Simulation summary

magnesium hafnium niobium carbide (MgHfNbC) in P2/m (superlattice with a 1 + 1 repeat) was studied in OFR2, where its electronic density of states near the Fermi level (within about 0.4 eV) equals 0.568 states/eV per atom.

A sheet of PbAt2 was studied in HISS+SOC, where its ionisation energy equals 5.89 eV.

Within GGA-PBEsol, tetragonal rutile tin dioxide is found to have a bulk modulus K of 191 GPa. As measured, it has a bulk modulus of 211.73 GPa (rutile, 298 K, isothermal, Hill average from single-crystal constants, ultrasonic pulse).

Cd1 Hg1 S1 Te1 in R3m was studied in MACE-MPA-0 (machine-learned potential), where its average volume per atom equals 31.8 Å³/atom.

cobalt nickel aluminum silicide (CoNiAlSi2) in P2/m (superlattice with a 1 + 1 repeat) was studied in r²SCAN, where its average distance between Co and its 11 nearest neighbours equals 2.460 Å and its average distance between Ni and its 11 nearest neighbours equals 2.474 Å.

Hf4ZrTiN2 in Cmmm (1 + 1 superlattice) was studied in LDA, where its average volume per atom equals 16.2 Å³/atom.

Within GGA-PBEsol, MoNi3Cu2Pd2 intermetallic in Pm (superlattice with a 2 + 2 repeat) is found to have an electronic density of states near the Fermi level (within about 0.4 eV) of 0.974 states/eV per atom.

Within HSE06+D3, an isolated sheet of H1 Se2 V1 (parallel bilayer, Se-on-Se stacking) is found to have a lattice parameter along the a axis of 3.206 Å, a separation of the outermost nuclei along the surface normal of 10.49 Å and a distance between the centres of the two layers of 7.157 Å.

HfZrW2Si2 in Fmm2 was studied in r²SCAN, where its formation enthalpy equals -0.44 eV atom⁻¹.

Within SCAN, S2 Se2 V1 Zn2 in P-4 (superlattice with a 2 + 2 repeat) (remark: doubtful: it includes the strain energy of another functional's geometry) is found to have a formation enthalpy of -0.75 eV atom⁻¹.

zirconium digermanide in Cmcm was studied in r²SCAN, where its formation enthalpy equals -0.63 eV atom⁻¹.

Within GGA-PBEsol, GdInAl2 in P4/mmm is found to have a calculated energy gap of 0.00 eV.

Within mBEEF, Co5Cu in P-6m2 is found to have a net magnetization of 1.45 μ_B/atom.

MnMoIr6 in P-6m2 (1 + 1 superlattice) was studied in r²SCAN, where its crystal density equals 18.98 g/cc, its nearest-neighbor distance averaged over all atoms equals 2.701 Å, its lattice parameter along the a axis equals 5.485 Å, its cell length c equals 4.380 Å, its average distance between Mo and its 12 nearest neighbours equals 2.724 Å and its average distance between Mn and its 12 nearest neighbours equals 2.720 Å.

PtPdNiGa intermetallic in Pmmm was studied in r²SCAN, where its electronic density of states near the Fermi level (within about 0.4 eV) equals 0.622 states/eV per atom, its near-EF spin polarization equals -53.43 % and its highest spin moment of any atom equals 0.688 μB.

CuAl in Pm-3m was studied in rSCAN, where its average volume per atom equals 13.0 Å³/atom. Experiment gives CuAl (C2/m) a volume of 14.03 Å³/atom (diffraction).

Within vdW-DF-cx, AlGaSnBi2 intermetallic in P4/nmm (superlattice with a 1 + 1 repeat) is found to have an electronic density of states near the Fermi level (within about 0.4 eV) of 0.550 states/eV per atom.

Sc4Ru2LiCu intermetallic in P4/mmm (superlattice with a 1 + 1 repeat) was studied in PET-OMat-S (machine-learned potential), where its isotropic shear modulus μ (Hill approximation) equals 38.93 GPa, its isotropic Young's modulus in the Voigt–Reuss–Hill (VRH) scheme equals 103.2 GPa, its Poisson's ratio (Voigt–Reuss–Hill average) equals 0.325, its isotropic aggregate VP equals 5.238 km/s, its transverse sound velocity vt of the polycrystalline aggregate equals 2.667 km/s and its ΘD (elastic) equals 345.0 K.

HfFe4Zn intermetallic in F-43m was studied in r²SCAN, where its net magnetization equals 1.20 μ_B/atom.

Within PET-MAD-S 1.6 (machine-learned potential), In4 S1 Se1 in R3m (superlattice with a 1 + 1 repeat) is found to have a formation enthalpy of -0.38 eV atom⁻¹.

Within vdW-DF-cx, Sr2Mg4CuAu in C2/m (2 + 2 superlattice) is found to have an electronic density of states near the Fermi level (within about 0.4 eV) of 0.570 states/eV per atom.

sodium copper manganese selenide (NaCuMnSe2) in P3m1 was studied in LDA, where its net magnetization equals 1.00 μ_B/atom.

Within WC, Ge1 Ir2 P2 Si1 in Pm (superlattice with a 2 + 2 repeat) is found to have a formation enthalpy of -0.58 eV atom⁻¹.

Within MACE-MPA-0 (machine-learned potential), GdLuTi4Ir4 in P4/mmm (1 + 1 superlattice) is found to have an average volume per atom of 19.4 Å³/atom.